Benchmark for V3O5 (P21/c)

Volume
- calculated, r2SCAN+U: 11.22 Å³/atom
- lab: 10.41 Å³/atom (diffraction)